DFT results

tetragonal CuFe (space group P4/mmm, tetragonal) / r2SCAN meta-GGA / net magnetization 1.4 Bohr magnetons per atom [expt.: CuFe (alloy, Fm-3m): saturation moment per atom = 1.162 μB (0 K, saturation magnetization)]
Na2GeSe3 (space group P21/c) / derived from HSE06, and from the study of doping limits (r2SCAN+rVV10, against HSE06's band edges) / energy span from the hole-doping limit to the electron-doping limit 1.52 eV
rhombohedral FeMn3Si4 (space group R3, rhombohedral), dilute Sn impurity / r2SCAN meta-GGA / E_sol(Sn_Si) 2.04 eV / heat of solution of tin on the silicon sublattice at the solubility limit 2.04 eV / Sn_Si defect relaxation volume ΔV_rel 10.7 Å^3
trigonal Li2ZrN2 (lithium zirconium nitride) (space group P-3m1, trigonal) / r2SCAN meta-GGA / lowest energy change on exchanging the positions of two dissimilar atoms 2.73 eV
rhombohedral O6SnSr4 (space group R-3c, rhombohedral) / r2SCAN meta-GGA / net magnetization 0.0 Bohr magnetons per atom
rhombohedral CuLi2Mg2 (space group R-3m, rhombohedral) / r2SCAN meta-GGA / volume 17 Å^3/atom
cubic Pt (platinum) (space group Fm-3m, cubic), (111) face, sites: 1 / RPA, on RPBE's structures / RPA adsorption energy of S -1.91 eV
tetragonal Cu4Ge2Y (space group P42/mnm, tetragonal), (211) face / r2SCAN meta-GGA (remark: on (211), O next to Cu and Y, H to Ge and Y) / r2SCAN final-state (FS) energy of H2O split into neighbouring adsorbates -1.21 eV
VO(PO4) (space group P4/n) / r2SCAN meta-GGA / net magnetization 0.0 Bohr magnetons per atom
CrSn7O16 (space group R-3) / harmonic phonons (r2SCAN, with PBEsol+U's Born charges) / lowest Γ-point optical phonon frequency (r2SCAN, negative if imaginary) 86 1/cm / highest Γ-point phonon frequency without LO-TO splitting (r2SCAN) 689 1/cm / DFT (r2SCAN) frequency of the lowest-lying period-doubling lattice mode (imaginary taken as negative) 78 1/cm / frequency of the leading phonon instability in r²SCAN (negative, 0 if no mode is unstable) 0 1/cm / highest phonon frequency calculated with r2SCAN 702 1/cm / r²SCAN mean phonon frequency 382 1/cm
Hf3Sn (space group Cmcm), (221) surface / r2SCAN+rVV10 / surface energy σ 1.9 J m⁻²
orthorhombic AgBaSe3Y (space group Cmcm, orthorhombic) / HSE06 hybrid DFT / net magnetization 0.0 Bohr magnetons per atom
K2GeSe4 (space group P21/c) / DD-r2SCANH with spin-orbit coupling / calculated band gap 3.3 eV
rhombohedral As2SeTe2 (space group R-3m, rhombohedral) / HSE06 hybrid DFT / calculated Eg^dir 0.76 eV / calculated Eg (with SOC) 0.51 eV [expt.: As2SeTe2 (amorphous): optical gap = 0.83 eV (298 K, glass; edge at 15% transmission, 0.178 cm thick (absorption about 8 cm-1), optical transmission)]
cubic N4SrZr3 (space group Pm-3m, cubic) / r2SCAN+rVV10 / ΔEf -1.6 eV atom⁻¹
orthorhombic Fe4MnSi3 (space group Amm2, orthorhombic), B_i defect / r2SCAN meta-GGA / binding energy for single-B insertion 0.29 eV / lattice volume expansion due to a single boron interstitial -3.0 Å^3 / change in total magnetic moment of the cell on adding one B atom -5.32 μB